Computed values

Sr$_{2}$FeTaO$_{6}$ (Fm-3m, #225) | DFT (PBEsol) | calculated E$_{g}$: 0.00 eV [expt.: Sr2FeTaO6 (alloy, Pnma): band gap = 2.08 eV (nanostructure, diffuse reflectance)]
Cu$_{7}$Ag$_{2}$ (P-31m, #162), shear strain of +4.5% between the [0001] and [1-100] directions | hybrid DFT (HSE06) | calculated E$_{g}$: 0.00 eV
Ni$_{3}$Zn$_{3}$Ga$_{2}$ (Pmmm, #47) | DFT (r2SCAN) | theoretical density: 8.585 g/cm^3 | average distance from each atom to its closest neighbor: 2.511 angstrom | unit-cell edge length a: 3.795 angstrom | unit-cell edge length b: 3.852 angstrom | lattice parameter c: 6.770 angstrom | average distance from the Zn site to its 12 nearest neighbors: 2.618 angstrom
Y2Mn3OsSi4 (P-4m2) | DFT (PBEsol) (remark: without LO-TO splitting) | highest Γ-point phonon frequency: 438 1/cm
Zr$_{5}$Al$_{3}$ (I4/mcm, #140) | DFT (r2SCAN) | mean atomic volume: 20.6 Å3/atom
Si4H8N2S2 (C2/c) | rVV10 | hole effective mass m$_{h}$* harmonically averaged over directions: 4.717 m_e | isotropic shear modulus μ (Hill approximation): 5.48 GPa | E$_{VRH}$: 14.26 GPa | ν (Hill average): 0.302
Fe7Al2 (P-3m1) | OFR2 | N(E) within ~0.2 eV of E$_{F}$: 0.692 states/eV per atom | spin polarization P close to the Fermi level: -19.75 % | maximum local spin moment: 2.344 μ_B
LiBa$_{4}$Bi$_{3}$O$_{12}$ (Im-3m, #229), in the unit cell of LiBa$_{4}$Ta$_{3}$O$_{12}$ | DFT (r2SCAN) | median optical excitation energy: 8.162 eV